HSE06+BSE run on Rb2Ga2As2O (space group C2/m) finished: binding energy of the lowest direct exciton = 0.445 eV
HSE run on NiSi (space group Pmmn), +2.25% shear strain between [001] and [010] finished: density of states within about 0.2 eV of the Fermi level = 0.187 states/eV per atom, mean Fermi velocity = 8.374 10⁵ m/s
rVV10 run on BiSnAu (space group I4mm, tetragonal) finished: energy of formation = -0.01 eV per atom
N12-SX run on SnHf2S5Se (space group P3m1, trigonal) finished: computed band gap = 1.29 eV
r²SCAN run on C4H10Se (space group P1), +1% biaxial strain in the (010) plane (remark: doubtful) finished: mean electron mass = 1.08 electron masses
MACE-MPA-0 (machine-learned potential) run on SnPbS3 (space group P4/mbm, tetragonal) (remark: without LO-TO splitting) finished: top optical phonon = 285 cm⁻¹
HSE run on ordered In0.875Al0.125Sb (space group Amm2, orthorhombic), -1% axial strain in the [010] direction finished: longest distance from In to its first shell of neighbours = 2.861 Å, mean transverse strain = 0.259 %
HSE run on Ru3Hf5 (space group P4/mmm, tetragonal) (remark: without LO-TO splitting) finished: top optical phonon = 215 cm⁻¹
r²SCAN run on scheelite-type yttrium orthovanadate finished: volume = 11.8 Å³ per atom [expt.: YVO4 (I41/amd): volume = 13.28 Å³/atom (diffraction)]
HSE run on Ba2LaTaO6 (space group R-3), -1.5% biaxial strain in the (11-20) plane finished: volume = 15.8 Å³ per atom
GGA-PBEsol run on Li8SnGeO8 (space group Amm2), +3% shear strain between [010] and [001] finished: computed band gap = 3.20 eV
N12 run on ScTiP2 (space group R-3m) finished: volume = 15.7 Å³ per atom
r²SCAN run on Ni2CrAlC (space group P4/mmm, tetragonal) finished: net moment = 0.26 μB per atom
r2SCAN+D3(BJ) run on CuBi (space group Pmma), -1% biaxial strain in the (001) plane finished: volume = 21.1 Å³ per atom
r²SCAN run on PtRu2W (space group Amm2, orthorhombic) finished: density = 16.52 g/cm³, mean distance to the nearest neighbour = 2.634 Å, lattice constant a = 3.841 Å, lattice constant b = 7.789 Å, lattice constant c = 7.806 Å, mean distance from the Ru site to its 12 nearest neighbours = 2.744 Å
HSE run on AlMo (space group C2/m) finished: elastic Debye temperature = 480.8 K